Compound	Symmetry	System	measured	Method	Remark	Result
monoclinic Mg2Al4B2O11	C2/c, #15	(100) surface plane	-	DFT-r2SCAN	perhaps lowered by a distortion	specific surface energy 1.3 J/m2
trigonal V3GaSi5	P3_121, #152	(0001) surface plane	-	DFT-r2SCAN	-	electron work function 4.2 eV
AuAl	P213	-	-	DFT-r2SCAN	-	volume 17 Å^3/atom
Heusler Co2TiGa	-	-	volume 12.47 Å³/atom (diffraction)	DFT-r2SCAN	-	volume 12 Å^3/atom
Na2NbSbO6	R3	-	-	DFT-HSE06	-	computed smallest direct band-gap energy E_g,dir 4.52 eV; computed E_g^SOC 4.49 eV
Cs2PdI4	P4/mmm	interstitial H	-	the study of a defect (r2SCAN+rVV10, against HSE06's band edges)	-	energy of formation of the defect with the Fermi energy at the gap centre, in the growth limit that favours it 1.54 eV
tetragonal SrHg4O5	I4/m, #87	-	-	DFT-r2SCAN	-	volume 15 Å^3/atom
orthorhombic KAlTeSe	Fmmm, #69	-	-	r2SCAN+rVV10	-	magnetization M 0.0 μ_B/atom
hexagonal Be3AlN3	P6_3/mmc, #194	compare: mixture	-	BEEF-vdW	-	E_f (BEEF-vdW) -1.029 eV atom⁻¹; Bayesian error estimate for the energy of formation (BEEF-vdW) 0.280 eV atom⁻¹; spread in the energy relative to the mixture of competing phases 32 meV per atom; share of ensemble functionals that energetically favor it over the mixture of competing phases 0.00 %
tetragonal Ti4TaGe3	I4/mcm, #140	(411) surface plane	-	DFT-r2SCAN	-	specific surface energy 2.0 J/m2
triclinic Fe3Al3Si2	P-1, #2	(10-1) surface plane	-	DFT-r2SCAN	-	specific surface energy 1.8 J/m2
trigonal ordered K0.25Li0.75NbO2	P-3m1, #164	-	-	DFT-r2SCAN	-	bulk modulus B 163 GPa
m-GaTe	-	-	band gap 1.66 eV (layered, 300 K)	DFT-HSE06	-	computed smallest direct band-gap energy E_g,dir 1.86 eV; computed E_g^SOC 1.79 eV
monoclinic Tl2WO6	P2/c, #13	-	-	DFT-HSE06	-	computed band gap 2.5 eV
monoclinic K3IrO5	C2/m, #12	-	-	DFT-HSE06	-	computed smallest direct band-gap energy E_g,dir 2.28 eV
rhombohedral BiSc2SbO6	R3, #146	-	-	DFT-r2SCAN	-	self-trapped hole (STH) binding energy 0.71 eV; separation between the STH level and the top of the valence band 1.60 eV